Calculated properties

The (11-20) face of Pb₅S₃Se₂ (space group R-3m) (4.2 Å thick film) was studied in PBEsol, where its ionization potential equals 4.82 eV.
A 2D form of Bi₂Sb₂Se₃Te₃ (space group Cm) (number of layers: 1) was studied in RPBE+D3 (remark: doubtful), where its ionization potential equals 5.51 eV.
A sheet of Hf3ZrS4Se4 (space group Pm) (2 layers) was studied in LDA, where its ionization potential equals 5.96 eV.
Within HSE06@PBE, a 2D form of Sb₂Se₃ (space group Pnma) (2L) is found to have an ionization potential of 5.23 eV. When Sb2Se3 (orthorhombic, Pbnm setting, Pnma) is measured, the ionisation energy is 5.13 eV ((100) face, XPS valence band edge and secondary electron cut-off).
The (001) surface of CdHfO3 (space group C2/m) (7.1 Å film) was studied in LDA, where its ionization potential equals 6.55 eV.
Within r2SCAN+rVV10, a 2D form of SnZrSSe₃ (space group Cm) (number of layers: 1) is found to have an ionization potential of 6.32 eV.
Within HSEsol, the (0 1 0) face of Sn₂Sb₂Se₅ (space group Cm) (5.9 Å thick film) is found to have an ionization potential of 5.37 eV.
The (010) surface of AlNbO4 (space group Pbcn) (16.9 Å film) was studied in PBE0, where its ionization potential equals 8.27 eV.
Within LDA, the (1 1 1) face of antifluorite Li₂Te (11.2 Å thick film) is found to have an ionization potential of 4.82 eV.
Within PBEsol, the (11-20) face of Pb₂SnSeTe₂ (space group P-3m1) (8.9 Å thick film) is found to have an ionization potential of 4.60 eV.
The (1 0 0) face of ZrSi₃O₈ (space group Cmmm) (9.1 Å thick film) was studied in PBE, where its ionization potential equals 6.80 eV.
Within HSEsol, a 2D form of GeSb₂SeTe₃ (space group R3m) (number of layers: 1) (remark: doubtful) is found to have an ionization potential of 5.33 eV.
The (0 0 1) face of alpha-MgH₂ (9.0 Å thick film) was studied in r2SCAN, where its ionization potential equals 5.76 eV.
Within PBE0@PBE, the (1 1 0) face of tetragonal GaAgS₂ (18.0 Å thick film) is found to have an ionization potential of 7.11 eV.
Within LDA, a 2D form of BiSbTe₃ (space group R-3m) (2L) is found to have an ionization potential of 5.02 eV.
The (10-10) face of 2H-SiC (space group P6₃mc) (13.3 Å film with H-terminated surfaces) was studied in PBEsol, where its ionization potential equals 4.93 eV.
Within HSE06@PBE, the (11-20) surface of wurtzite CdS (space group P63mc) (6.2 Å film) is found to have an ionization potential of 6.74 eV. Experimentally, CdS (P63mc) has an ionisation energy of 7.21 eV.
The (100) surface of anatase-type ZrO2 (space group I41/amd) (8.1 Å film) was studied in HSE06@PBE, where its ionization potential equals 7.97 eV.
Within HSE06@PBE, the (110) surface of BeTe (space group F-43m) (17.8 Å film) is found to have an ionization potential of 5.55 eV.
A sheet of VBr3 (space group R-3) (1 layer) was studied in HSE06, where its ionization potential equals 7.48 eV.
Within LDA, the (0 1 0) face of ZrPbS₃ (space group Pnma) (3.7 Å thick film) is found to have an ionization potential of 6.36 eV.
The (11-20) surface of InGaSb2 (space group P3m1) (8.9 Å film) was studied in LDA, where its ionization potential equals 4.85 eV.
The (1 0 0) face of antiferrodistortive TiSrO₃ (8.3 Å thick film) was studied in PBE, where its ionization potential equals 6.07 eV. Experiment gives TiSrO3 (cubic perovskite, Pm-3m) an ionisation energy of 7.5 eV ((001) face, photoelectron spectroscopy).
The (0 1 0) face of monoclinic LiBO₂ (8.7 Å thick film) was studied in AM05, where its ionization potential equals 6.38 eV.